First-principles data

A two-dimensional structure of Br2 Fe1 (strained +4% along both in-plane axes) was studied in DFT-PBE, where its average DOS within approximately ±0.2 eV of the Fermi level equals 1.166 states/eV per atom, its spin polarization P close to the Fermi level equals -100 %, its largest local spin magnetic moment μ_spin equals 3.519 μ_B, its elastic strain energy equals 19.37 meV atom⁻¹ and its average in-plane stress (tensile positive) equals 1.472 N/m.
Within DFT-PBEsol, Al1 Co1 Ni1 Re1 (P4mm) is found to have an average DOS within approximately ±0.2 eV of the Fermi level of 0.777 states/eV per atom and a Fermi velocity averaged over the Fermi surface of 2.665 10⁵ m/s.
Within HSE06@PBE, Al4 As2 P1 Sb1 (Pmm2) (+2% (001) biaxial strain) is found to have a calculated lowest direct band-gap energy E_dir of 1.456 eV.
Al1 B2 N3 (Amm2) was studied in HSEsol, where its calculated lowest direct band-gap energy E_dir equals 3.752 eV.
Within DFT-PBE, YScInN3 (I4mm) (-3% biaxial strain in the (100) plane, other dimensions held) is found to have an average nearest-neighbor distance of 2.234 angstrom, a shortest In nearest-neighbour distance of 2.235 angstrom and a maximum first-shell In–neighbour separation r_max of 2.438 angstrom.
MgSn2O3 (Cmc21) was studied in DFT-PBE, where its enthalpy of formation equals -1.6 eV per atom.
ZrSi5N8 (I-4) (+1.5% biaxial strain in the (001) plane) was studied in DFT-PBE, where its calculated lowest direct band-gap energy E_dir equals 3.442 eV.
O4 V1 W1 (Cmmm) (-1% [010] uniaxial strain) was studied in DFT-PBE, where its maximum first-shell O–neighbour separation r_max equals 2.020 angstrom and its average transverse strain equals 0.208 %.
Within PET-OMat-S (machine-learned potential), Ta2NbAsO10 (Pm) is found to have a V/N of 14 A^3/atom.
Co1 Ni1 W2 (Pmmm) (+2.25% (001) biaxial strain, out-of-plane dimension fixed) was studied in PW91, where its average DOS within approximately ±0.2 eV of the Fermi level equals 0.778 states/eV per atom and its Fermi velocity averaged over the Fermi surface equals 3.562 10⁵ m/s.
Ba1 Ca1 O6 Zr2 (P4/mmm) was studied in GW (G0W0 from PBEsol), where its calculated band gap equals 4.8 eV.
Within DFT-PBEsol, Al3 Ga1 O8 Zn2 (Cm) (+3% [010] uniaxial strain) is found to have a V/N of 10 A^3/atom.
Within DFT-PBEsol, Ge2 Mo1 Nb1 Si6 W2 (Pm) is found to have a shortest W nearest-neighbour distance of 2.603 angstrom and a maximum first-shell W–neighbour separation r_max of 2.731 angstrom.
Within DFT-PBE, wurtzite AlAs is found to have a V/N of 24 A^3/atom. When AlAs (F-43m) is measured, the volume is 22.67 Å³/atom (diffraction).
Within DFT-PBEsol, CaNi2O4 (I41/a) (+2.4% biaxial strain in the (001) plane) is found to have a relative change in the (001) interplanar spacing of -1.320 %.
Within WC, Al1 P2 Sc1 (P3m1) (at a pressure of 4 GPa) is found to have a calculated lowest direct band-gap energy E_dir of 1.692 eV.
Within DFT (LDA), a sheet of GaSe (+4% biaxial strain in its plane) is found to have a lowest Γ-point phonon frequency excluding acoustic modes (imaginary reported as negative) of 54.99 cm-1.
Au1 Ni1 V1 (Imm2) was studied in DFT-PBE, where its V/N equals 14 A^3/atom.
Ba1 Mg2 P2 (P-3m1) (+0.75% (0001) biaxial strain) was studied in PET-OMat-S+D3(BJ) (machine-learned potential), where its elastic strain energy equals 0.999 meV atom⁻¹ and its average in-plane stress (tensile positive) equals 0.861 GPa.
C4 V1 Zr5 (P-3m1) was studied in DFT-PBE, where its average DOS within approximately ±0.2 eV of the Fermi level equals 0.317 states/eV per atom.
simple cubic Sb was studied in DFT-PBEsol, where its V/N equals 29 A^3/atom. Experimentally, it has a volume of 31.55 Å³/atom (diffraction).
Within DFT-PBEsol, Co1 Fe1 Ni1 Pt1 (Pmmm) (+1.5% [010] uniaxial strain) is found to have an average DOS within approximately ±0.2 eV of the Fermi level of 0.729 states/eV per atom, a Fermi velocity averaged over the Fermi surface of 3.694 10⁵ m/s, a spin polarization P close to the Fermi level of -42.67 %, a largest local spin magnetic moment μ_spin of 2.841 μ_B, an elastic strain energy of 1.404 meV atom⁻¹ and a uniaxial tensile stress (negative in compression) of 2.715 GPa.
Ag1 In1 Re2 (P4/mmm) was studied in DFT-r2SCAN, where its theoretical density equals 14.91 g/cm³, its average nearest-neighbor distance equals 2.736 angstrom, its cell parameter a equals 2.736 angstrom, its c lattice constant equals 8.853 angstrom and its mean bond length between the In site and its 8 nearest neighbours equals 2.850 angstrom.
EuNi9As5 (P63/mmc) was studied in PBE+U, where its largest local spin magnetic moment μ_spin equals 6.730 μ_B.